1. B4CoMn [Pmm2]: GGA-PBEsol heat of formation -0.3 eV per atom
2. Rh3Co2Al5 [C2/m]: GGA-PBE heat of formation -0.9 eV per atom
3. MnO4V [Cmcm]: GGA-PBEsol (remark: doubtful: it includes the strain energy of another functional's geometry) heat of formation -2.0 eV per atom
4. rucklidgeite (Bi2PbTe4): r2SCAN+rVV10 (remark: doubtful: it includes the strain energy of another functional's geometry) heat of formation -0.3 eV per atom; vs experimental value: formation enthalpy = -150 kJ/mol
5. RhGe [Pnma]: LDA (remark: doubtful: it includes the strain energy of another functional's geometry) heat of formation -0.5 eV per atom; vs experimental value: formation enthalpy = -110 kJ/mol (by direct synthesis calorimetry)
6. ZrRuN2 [R-3m]: MACE-MPA-0 (machine-learned potential) heat of formation -0.6 eV per atom
7. B1 strontium sulphide: LDA heat of formation -2.3 eV per atom; vs experimental value: formation enthalpy = -452.7 kJ/mol (cubic, 298 K)
8. C2Pb3Sn [C222_1]: GGA-PBEsol heat of formation 1.2 eV per atom
9. K2MnO7V2 [P-42_1m]: LDA (remark: doubtful: it includes the strain energy of another functional's geometry) heat of formation -2.4 eV per atom
10. FLi2 [P-3m1]: SevenNet-0 (machine-learned potential) heat of formation -1.8 eV per atom
11. C2NZr3 [Immm]: GGA-PBE heat of formation -1.3 eV per atom
12. AlCu2InO16W4 [C2]: GGA-PBE heat of formation -2.0 eV per atom